DFT results

With r2SCAN+U+rVV10, we obtain for RbCoScCl6 (C2) a heat of formation of -1.94 eV/atom.

Calculations on C9H8BrIOSe (P21) with r2SCAN+rVV10 yield a heat of formation of -0.01 eV/atom.

With r2SCAN, we obtain for Fe3Ir (P2/m) a heat of formation of -0.10 eV/atom.

Calculations on RhGeO4 (I41md) with r2SCAN yield a heat of formation of -1.36 eV/atom.

With r2SCAN, we obtain for BaIn3Sn2 (C2/m) a heat of formation of -0.38 eV/atom.

Calculations on MgNi2Ge2 (I4/mmm) with r2SCAN yield a heat of formation of -0.23 eV/atom.

With r2SCAN, we obtain for Ba5Si4 (C2/m) a heat of formation of -0.47 eV/atom.

With r2SCAN, we obtain for La2Pd9Bi (P4/mmm) a heat of formation of -0.61 eV/atom.

With r2SCAN, we obtain for SrNiRhSb2 (P4/nmm) a heat of formation of -0.67 eV/atom.

Calculations on Ba2VCl6 (P21/c) with r2SCAN+U+rVV10 yield a heat of formation of -2.51 eV/atom.

Calculations on KZnRhF6 (Imma) with r2SCAN yield a heat of formation of -2.37 eV/atom.

With r2SCAN+rVV10, we obtain for C2H4N4O2S2 (P21/c) a heat of formation of -0.25 eV/atom.

Calculations on KNaNbBr6 (P-31c) with r2SCAN+rVV10 yield a heat of formation of -1.39 eV/atom.

Calculations on Ti3CuC (Cmcm) with r2SCAN yield a heat of formation of -0.50 eV/atom.

Calculations on ScPt (Pnma) with r2SCAN yield a heat of formation of -1.31 eV/atom. Experiment gives ScPt (Pm-3m) a formation enthalpy of -209.6 kJ/mol.

Calculations on Tl2MnSnF6 (R-3) with r2SCAN+U yield a heat of formation of -2.34 eV/atom.